Computed values

rock-salt YAs (Fm-3m) was studied in PBEsol, where its average DOS within approximately ±0.2 eV of the Fermi level equals 0.117 states/eV per atom, its intraband plasma frequency ωp (isotropic average) equals 2.553 eV and its directionally averaged resistivity–mean free path product equals 55.46 10⁻¹⁶ Ω m². A two-dimensional (2D) nanosheet of RhO2 (rhodium dioxide) (with the lattice vectors of PtO2) was studied in rVV10, where its average DOS within approximately ±0.2 eV of the Fermi level equals 1.003 states/eV per atom. TiWGa6 (C2/m) was studied in WC, where its average DOS within approximately ±0.2 eV of the Fermi level equals 0.290 states/eV per atom. Within WC, orthorhombic TiNbSiGe (Pmmm, No. 47) (pressure: 2.5 GPa) is found to have an average DOS within approximately ±0.2 eV of the Fermi level of 0.603 states/eV per atom and a ⟨vF⟩ of 4.621 10⁵ m/s. Within BLYP, hexagonal TaC (tantalum carbide) (P-6m2, No. 187) (with the lattice vectors of MoC) is found to have an average DOS within approximately ±0.2 eV of the Fermi level of 0.738 states/eV per atom and a ⟨vF⟩ of 4.032 10⁵ m/s. cubic Co (cobalt) (Im-3m, No. 229) was studied in PBEsol, where its average DOS within approximately ±0.2 eV of the Fermi level equals 1.526 states/eV per atom, its ⟨vF⟩ equals 3.140 10⁵ m/s, its spin polarization near the Fermi level equals -80.19 % and its largest local spin magnetic moment μ_spin equals 1.790 μ_B. When Co (Im-3m) is measured, the ordered moment is 1.7 μB (film, for Co). Within PBE, tetragonal Ga2Ti2Ca (P4/nmm, No. 129) (with the lattice vectors of CaTi2Pb2) (remark: doubtful) is found to have an average DOS within approximately ±0.2 eV of the Fermi level of 1.179 states/eV per atom and a spin polarization near the Fermi level of 11.06 %. hexagonal AlCdTi4C2 (P-6m2, No. 187) ((10-10) biaxial strain, ε = +0.8%) was studied in AM05, where its average DOS within approximately ±0.2 eV of the Fermi level equals 0.512 states/eV per atom. Within revTPSS, cubic AlHfCaSrO6 (F-43m, No. 216) is found to have an average DOS within approximately ±0.2 eV of the Fermi level of 0.434 states/eV per atom. PtPd3SiGe3 (Pm) (-1% biaxial strain in the (001) plane) was studied in MS2, where its average DOS within approximately ±0.2 eV of the Fermi level equals 0.261 states/eV per atom. Within LDA, cubic niobium carbide is found to have an average DOS within approximately ±0.2 eV of the Fermi level of 0.360 states/eV per atom, a ⟨vF⟩ of 8.191 10⁵ m/s, an intraband plasma frequency ωp (isotropic average) of 7.562 eV and a directionally averaged resistivity–mean free path product of 7.062 10⁻¹⁶ Ω m². tetragonal CoFeBaAs2 (I-4m2, No. 119) ((001) biaxial strain, ε = +2%) was studied in PBE, where its average DOS within approximately ±0.2 eV of the Fermi level equals 0.633 states/eV per atom, its E_strained − E_unstrained equals 6.825 meV/atom and its average in-plane normal stress (+ tensile, − compressive) equals 2.665 GPa. CsCl-type AgSc was studied in RPBE, where its average DOS within approximately ±0.2 eV of the Fermi level equals 0.875 states/eV per atom, its ⟨vF⟩ equals 4.216 10⁵ m/s and its elastic tensor component C11 equals 109.2 GPa. hexagonal RhAl (rhodium aluminide) (P63/mmc, No. 194) was studied in MS2, where its average DOS within approximately ±0.2 eV of the Fermi level equals 0.607 states/eV per atom. cubic HgMg2Li (Fm-3m, No. 225) was studied in PBE, where its average DOS within approximately ±0.2 eV of the Fermi level equals 0.258 states/eV per atom and its ⟨vF⟩ equals 11.18 10⁵ m/s. Within PBE, L12 MnPt3 (Pm-3m) (at 1.5 GPa) is found to have an average DOS within approximately ±0.2 eV of the Fermi level of 0.813 states/eV per atom, a ⟨vF⟩ of 4.093 10⁵ m/s, a spin polarization near the Fermi level of 23.91 % and a largest local spin magnetic moment μ_spin of 3.797 μ_B. Experimentally, MnPt3 (Pm-3m) at ambient pressure has an ordered moment of 3.6 μB (for Mn). Co2FeAl (Fm-3m) was studied in WC (remark: doubtful), where its average DOS within approximately ±0.2 eV of the Fermi level equals 0.268 states/eV per atom and its spin polarization near the Fermi level equals 64.63 %. half-Heusler CoMnSb (F-43m) was studied in PBE, where its average DOS within approximately ±0.2 eV of the Fermi level equals 0.579 states/eV per atom, its ⟨vF⟩ equals 3.316 10⁵ m/s, its spin polarization near the Fermi level equals 90.29 % and its largest local spin magnetic moment μ_spin equals 3.128 μ_B. Within PBEsol, tetragonal Zn2CaSi2 (P4/nmm, No. 129) is found to have an average DOS within approximately ±0.2 eV of the Fermi level of 0.209 states/eV per atom. In (I4/mmm) was studied in WC, where its average DOS within approximately ±0.2 eV of the Fermi level equals 0.444 states/eV per atom, its ⟨vF⟩ equals 15.26 10⁵ m/s, its intraband plasma frequency ωp (isotropic average) equals 10.71 eV, its intraband plasma frequency ωp (E ∥ ab) equals 10.86 eV, its free-carrier plasma energy in the c direction equals 10.38 eV and its directionally averaged resistivity–mean free path product equals 7.032 10⁻¹⁶ Ω m². When In (I4/mmm) is measured, the plasma energy is 10.9 eV (unrestricted Drude plus two-Lorentz fit). cubic GaRhLi2 (F-43m, No. 216) was studied in PBE, where its average DOS within approximately ±0.2 eV of the Fermi level equals 0.342 states/eV per atom, its ⟨vF⟩ equals 7.607 10⁵ m/s, its intraband plasma frequency ωp (isotropic average) equals 6.333 eV and its directionally averaged resistivity–mean free path product equals 9.849 10⁻¹⁶ Ω m². trigonal WTiN2 (P3m1, No. 156) was studied in PBE, where its average DOS within approximately ±0.2 eV of the Fermi level equals 0.219 states/eV per atom and its ⟨vF⟩ equals 2.546 10⁵ m/s. Within LDA, trigonal Sn3TeSe5 (P3m1, No. 156) is found to have an average DOS within approximately ±0.2 eV of the Fermi level of 0.210 states/eV per atom. Within LDA, cubic Te (tellurium) (Pm-3m, No. 221) (pressure: 1 GPa) is found to have an average DOS within approximately ±0.2 eV of the Fermi level of 0.534 states/eV per atom and a ⟨vF⟩ of 16.32 10⁵ m/s.